Simulation summary

tetragonal LaBaO in P4/nmm by DFT-PBEsol (remark: doubtful: it relaxed to a cell whose proportions differ from the given one's by over 8%) => volume 36.6 Å³ per atom
orthorhombic Cu3Ba2Se5 in Cmmm by DFT-PBEsol => volume 26.2 Å³ per atom
orthorhombic Bi2CdSr2 in Cmc21 by HISS => volume 35.7 Å³ per atom
trigonal Pd9AlMn2 in P-3m1 by DFT-HSE06 => volume 14.9 Å³ per atom
rhombohedral Ga7P2As2Sb3 in R3m by r2SCAN0 => volume 24.1 Å³ per atom
monoclinic In2KCsO2 in Cm by r2SCAN+D3(BJ) => volume 25.2 Å³ per atom
trigonal Mg2BaN2 in P-3m1 by HISS+SOC => volume 15.4 Å³ per atom
rhombohedral YC in R-3m by HSE03 => volume 16.4 Å³ per atom
rhombohedral SnNiF6 in R-3, -1% uniaxial strain along [0001] by DFT (LDA) => volume 11.7 Å³ per atom [observed: unstrained SnNiF6 (R-3): volume 13.18 Å³/atom (diffraction)]
tetragonal InCd2AuS4 in I-42m by DFT-r2SCAN => volume 24.8 Å³ per atom
rhombohedral NiPt3Hf4Ge4 in R3m by DFT-r2SCAN => volume 18.6 Å³ per atom
Ga4PNAs2 in Pm by DFT-HSE06 => volume 18.9 Å³ per atom
trigonal AlYN2 in P3m1, +3% uniaxial strain along [1-100] by DFT-r2SCAN => volume 14.4 Å³ per atom
orthorhombic In2GaZnAu4La2 in C222 by DFT-PBEsol => volume 22.0 Å³ per atom
triclinic ordered Ba3.5Ca0.5Cd in P1 by DFT-PBEsol => volume 46.8 Å³ per atom
MgIrGa in I4mm, +1% biaxial strain in the (001) plane by DFT-HSE06 => volume 15.2 Å³ per atom
hexagonal Sn2Ti3Zr3Si in P-62m by DFT-HSE06 => volume 19.7 Å³ per atom
trigonal In2CdPt9 in P-3m1 by PET-OMAD-S (machine-learned potential) => volume 15.8 Å³ per atom
monoclinic ZrSe3 in P21/m, +1% uniaxial strain along [010] by GFN1-xTB (tight binding) => volume 22.1 Å³ per atom [observed: unstrained ZrSe3 (P21/m): volume 23.74 Å³/atom (diffraction)]
BeZnSe2 in R3m, +1% uniaxial strain along [0001] by DFT-PBEsol => volume 19.7 Å³ per atom
Zr3Pd4As4 in I-42m by DFT-r2SCAN => volume 20.3 Å³ per atom
orthorhombic AgAu5 in Cmmm, -0.5% uniaxial strain along [010] by BEEF-vdW => volume 18.6 Å³ per atom
tetragonal AlMgBa in I4/mmm, -2% uniaxial strain along [110] by PET-OMAD-S (machine-learned potential) => volume 30.5 Å³ per atom
orthorhombic ordered Cs0.75Rb0.25Br in Cmmm by MS1 => volume 48.8 Å³ per atom
tetragonal AlCo2Cr in I4/mmm by DFT-r2SCAN => volume 11.4 Å³ per atom
Li2AgSn in F-43m by r2SCAN+SOC => volume 17.5 Å³ per atom [observed: volume 17.58 Å³/atom (diffraction)]
IrSeF in R3m by HSE06+D3 => volume 17.4 Å³ per atom
monoclinic Ga3BN4 in Cm by DFT-r2SCAN => volume 10.0 Å³ per atom
Cd2ZnSe2Te in Imm2 by MACE-MPA-0 (machine-learned potential) => volume 30.0 Å³ per atom
tetragonal Zr2Si2TeSe in P4mm by SG4 (remark: doubtful: it relaxed to a cell whose proportions differ from the given one's by over 8%) => volume 19.3 Å³ per atom
rhombohedral AlRuIrTa in R3m by N12 => volume 14.6 Å³ per atom
trigonal Ti3S3Se2Te in P3m1 by rVV10 => volume 22.1 Å³ per atom